Computed values

compound  space group  functional  remark  result  measured
PdPtCu2  Fm-3m  r2SCAN  -  imaginary part of the interband dielectric function at 3 eV 10; imaginary part of the interband dielectric function at 5 eV 5.0  -
MgIrF6  R-3  HSE06  -  calculated lowest direct bandgap 2.19 eV  -
Pr3Zn11  Immm, No. 71  r2SCAN  -  B0 76 GPa  -
Ti5Ir6In  Cmmm  r2SCAN  -  heat of formation -0.84 eV per atom  -
RbKV2O6  C2/c  r2SCAN  -  E(VB) − E(VB−1) 0.00 eV  -
Y4Cu2AgAl  R-3m, No. 166  r2SCAN  -  electron occupation of the 3p subshell per aluminum atom 2.5; band center ε_3p − EF of occupied Al states -1.91 eV  -
Sr2MgIr3Sn4  P-4m2  r2SCAN  -  perceptual lightness L* 78; redness (a*) -4; b* coordinate in CIELAB colour space 14; C* 15  -
CrMnSb2  P-3m1, No. 164  r2SCAN  -  magnetic moment on the chromium atom 3.39 μB; magnetic moment on the manganese atom 3.95 μB; magnetic moment on the antimony atom -0.21 μB  -
Sc2IrPt  Fm-3m, No. 225  r2SCAN  -  wavelength at the reflectance minimum 460 nm; R_min at the reflectivity dip 23 %  -
HfZr2Sb3  Cmcm, No. 63  r2SCAN  -  electron occupation of the 5d subshell per hafnium atom 3.1; band center ε_5d − EF of occupied Hf states -1.92 eV; electron occupation of the 4d subshell per zirconium atom 3.2; band center ε_4d − EF of occupied Zr states -1.89 eV; electron occupation of the 5s subshell per antimony atom 1.5; band center ε_5s − EF of occupied Sb states -9.63 eV  -
Nb4CP2  P-62m, No. 189  r2SCAN  -  perceptual lightness L* 79; redness (a*) 0.00; b* coordinate in CIELAB colour space 3; C* 3  -
Nb2Rh5Si  Pbam, No. 55  r2SCAN  -  reflectance at 450 nm 57 %; reflectance at 550 nm 56 %; reflectance at 633 nm 55 %; reflectance at 650 nm 55 %  -
α-WB  I41/amd, No. 141  r2SCAN  -  ρλ along the worst axis 14.5 ×10⁻¹⁶ Ω m²  -
Cs8Au3Cl4F  R-3m, No. 166  r2SCAN+rVV10  -  nearest-neighbour bond length d(Cs–F) 3.24 Å; nearest-neighbour bond length d(Cs–Cl) 3.39 Å; nearest-neighbour bond length d(Cs–Au) 3.50 Å  -
cryolite-type Na3GaF6  -  r2SCAN  -  ⟨q_Bader⟩(Na) 0.91 e; ⟨q_Bader⟩(Ga) 2.19 e; ⟨q_Bader⟩(F) -0.82 e  -
V5W11  P4/mmm, No. 123  r2SCAN  -  perceptual lightness L* 79; redness (a*) 2; b* coordinate in CIELAB colour space 1; C* 2  -
Sc2RhPtAl4  Amm2  r2SCAN  -  ⟨q_Bader⟩(Sc) 1.59 e; ⟨q_Bader⟩(Rh) -3.77 e; ⟨q_Bader⟩(Pt) -3.99 e; ⟨q_Bader⟩(Al) 1.14 e  -
Cs2NaTiF6  C2/m, No. 12  r2SCAN+U  -  density of states effective mass for electrons 14 m_0; Nc at 300 K 1.3e+21 per cm³; energy separation to the next conduction band of the same spin 0.00 eV; energy offset to the CBM of the other spin channel 0.65 eV; density of states effective mass of holes 12 m_0; NV (300 K) 1.1e+21 per cm³  -
Ti4InBi  Cmmm, No. 65  r2SCAN  -  largest spin magnetic moment in an atom-centered sphere 0.67 μB  -
C8H5NiS3Se2  P21  r2SCAN+rVV10 shifted to the HSE06 gap  -  b-axis refractive index at 589 nm 1.99; refractive index n at 15° from [100] (λ = 589 nm) 2.74; n (λ = 589 nm, E at 24° to c) 4.92  -
MnPt15Zn4  P4/mmm, No. 123  r2SCAN  -  ⟨q_Bader⟩(Mn) 1.13 e; ⟨q_Bader⟩(Pt) -0.29 e; ⟨q_Bader⟩(Zn) 0.81 e  -
Co(C4H6N8)(N3)2  P-1  r2SCAN+rVV10  -  elastic constant C44 36.1 GPa; elastic constant C55 7.5 GPa; elastic constant C66 7.1 GPa; elastic constant C14 -3.1 GPa; elastic constant C15 -9.0 GPa; elastic constant C16 -8.1 GPa  -
rock-salt TaC  Fm-3m  r2SCAN  metallic, and in good metals electrons carry most of the heat  electronic heat conductivity λe at 300 K by the Wiedemann–Franz–Lorenz law 38 W/(m K); ratio of bulk modulus to shear modulus 1.47; longitudinal sound velocity 6.71 km s⁻¹; vt 4.01 km s⁻¹; average elastic wave velocity vm 4.44 km s⁻¹; Debye temp. 592 K; κph,min 1.6 W/(m K)  Debye temperature 590 K (rock salt, powder, calorimetric, specific heat)
RbYHgBr6  P-31c, No. 163  r2SCAN+rVV10  -  energy above the convex hull 46 meV per atom; cohesive energy of the solid 3.20 eV per atom; D_calc 4.31 g cm⁻³; ΔHf (incl. SOC) -1.548 eV per atom  -